Calculated properties

Q: What does DFT (PBE) give for a (110) slab of C49-titanium disilicide (10.3 Å thin film)?
A: The average nearest-neighbor distance is 2.484 Å, the slab thickness between the outermost nuclei is 9.181 Å and the smallest interatomic separation is 2.403 Å.

Q: What does r2SCAN+D4 give for HgZn3S4 in Pm (under +2% of biaxial strain in the (010) plane ({11-20} on the underlying hexagonal axes))?
A: The calculated maximum gap around the Fermi energy is 1.431 eV and the calculated energy separation between the highest filled and lowest empty states is 1.431 eV.

Task: estimate the DFT (PBE) result for a thin film exposing the (010) face of tantalum pentoxide (Ta2O5) (thickness ~13 Å, Se replacing the outermost O atoms).
Answer: vacuum work function 4.37 eV

Q: What does DFT (PBE) give for sulfur substituting for nitrogen (site 1 of 4) in alpha-germanium nitride (1 of 16 replaced) (remark: doubtful: it includes the strain energy of another functional's geometry)?
A: The substitution energy is 2.67 eV.

Q: What does DFT (PBE) give for a neutral native silicon interstitial in zinc silicate (Zn2SiO4) in I-42d, tetragonal (28-site supercell, all Δμ = 0 relative to the elemental phases) (remark: doubtful: it includes the strain energy of another functional's geometry)?
A: The E_form is 4.88 eV.

Task: estimate the LAK result for Ru2Si2Y in I4/mmm, tetragonal.
Answer: DOS within ~0.4 eV of E_F 0.457 states/eV per atom

Task: estimate the PW91 result for CoCu in P-6m2.
Answer: magnetic moment per atom 0.76 Bohr magnetons per atom

Task: estimate the HSE06 hybrid DFT result for sulfur substituting for tellurium (6-fold site) in a sheet of bismuth telluride (Bi2Te3) (1 of 21 replaced).
Answer: calculated maximum gap around the Fermi energy 1.390 eV and calculated energy separation between the highest filled and lowest empty states 1.390 eV

Q: What does DFT (PBE) give for BC7Li8 in Fmm2, orthorhombic (closely spaced impurity pair) (remark: doubtful: it includes the strain energy of another functional's geometry)?
A: The pair interaction energy (negative = attractive) is -0.650 eV.

Task: estimate the DFT (PBE) result for niobium substituting for titanium (site 1 of 3) in Al2C3Ti5 MAX phase (dopant: Nb, 20%).
Answer: lattice parameter a 3.095 Å, unit-cell edge length c 48.71 Å, mean dopant-site bond length (CN = 6) 2.248 Å and volume change per atom 1.712 %

Q: What does WC give for HfZrW3Ti3Si8 in Pmm2 (remark: doubtful: it includes the strain energy of another functional's geometry)?
A: The ΔE_f is -0.36 eV per atom.

Task: estimate the MS2 result for the (110) surface of LiGaSe2 in I-42d (10.4 Å film).
Answer: ionisation energy 6.24 eV

Task: estimate the PBE+D3(BJ) result for a sheet of NbSnS4 in C2/m (2 layers).
Answer: vacuum work function 5.68 eV

Q: What does rVV10 give for the (010) surface of CrWB2 in Amm2 (6.1 Å film) (remark: doubtful: it includes the strain energy of another functional's geometry)?
A: The surface energy per unit area is 4.00 J/m^2.

Q: What does HSE06 hybrid DFT give for a neutral Sb vacancy (site 2 of 2) in Bi2Sb2Se3Te3 in Cm (30-atom cell)?
A: The calculated maximum gap around the Fermi energy is 0.383 eV, the calculated energy separation between the highest filled and lowest empty states is 0.000 eV, the M_tot per cell is 0.995 μB and the largest on-site spin moment is 0.156 μB.

Q: What does DFT (PBEsol) give for copper chromium disulfide (CuCrS2) in R3m, rhombohedral?
A: The volume per atom is 15.7 Å^3/atom.
In the lab, it shows a volume of 16.35 Å³/atom (diffraction).